CrB-type BNi was studied in GGA-PBEsol (remark: without LO-TO splitting), where its top zone-centre optical mode equals 789 cm^-1. Within PET-OMat-S (machine-learned potential), CuMgP in P6$_{3}$/mmc, no. 194 (remark: without LO-TO splitting) is found to have a top zone-centre optical mode of 324 cm^-1. CaAl2Si2-type As$_{2}$BaCd$_{2}$ was studied in PET-OMAD-S (machine-learned potential) (remark: without LO-TO splitting), where its top zone-centre optical mode equals 161 cm^-1. Ru2GeTa in P4/mmm was studied in GGA-PBEsol (remark: without LO-TO splitting), where its top zone-centre optical mode equals 212 cm^-1. Within GGA-PBEsol, zinc-blende SZn in F$\bar{4}$3m, no. 216 (external pressure of 7.5 GPa) (remark: without LO-TO splitting) is found to have a top zone-centre optical mode of 318 cm^-1. Experiment gives SZn (F-43m) at ambient pressure a highest zone-centre phonon of 278 cm⁻¹ (at 16 K, by Raman scattering). Within GGA-PBEsol, AlBN$_{2}$ in P3m1, no. 156 (remark: without LO-TO splitting) is found to have a top zone-centre optical mode of 1019 cm^-1. LiIS3 in P63 was studied in SevenNet-0 (machine-learned potential) (remark: without LO-TO splitting), where its top zone-centre optical mode equals 538 cm^-1. Within GGA-PBEsol, β-cristobalite O$_{2}$Si in I$\bar{4}$2d, no. 122 (remark: without LO-TO splitting) is found to have a top zone-centre optical mode of 1110 cm^-1. When O2Si (rutile (stishovite), P42/mnm) is measured, the highest zone-centre phonon is 967 cm⁻¹ (Raman scattering). Within GGA-PBEsol, AlCo$_{2}$Ta in P4/mmm, no. 123 (remark: without LO-TO splitting) is found to have a top zone-centre optical mode of 349 cm^-1. Within PET-OMAD-S (machine-learned potential), hcp Re (+2.4% biaxial strain parallel to (0001)) (remark: without LO-TO splitting) is found to have a top zone-centre optical mode of 154 cm^-1. GaB2N2P in P3m1 was studied in MACE-MPA-0 (machine-learned potential) (remark: without LO-TO splitting), where its top zone-centre optical mode equals 961 cm^-1. FLi (external pressure of 10 GPa) was studied in GGA-PBEsol (remark: without LO-TO splitting), where its top zone-centre optical mode equals 407 cm^-1. Experimentally, FLi (Fm-3m) at ambient pressure has a highest zone-centre phonon of 305.2 cm⁻¹. CuPSr in P6$_{3}$/mmc, no. 194 was studied in LDA (remark: without LO-TO splitting), where its top zone-centre optical mode equals 287 cm^-1. hcp Ru in P63/mmc (at 3 GPa) was studied in EAM (force field) (remark: without LO-TO splitting), where its top zone-centre optical mode equals 314 cm^-1. CuAu-ordered AlGaN$_{2}$ was studied in GGA-PBEsol (remark: without LO-TO splitting), where its top zone-centre optical mode equals 687 cm^-1. Li$_{2}$MgO$_{2}$ in P$\bar{3}$m1, no. 164 was studied in LDA (remark: without LO-TO splitting), where its top zone-centre optical mode equals 629 cm^-1.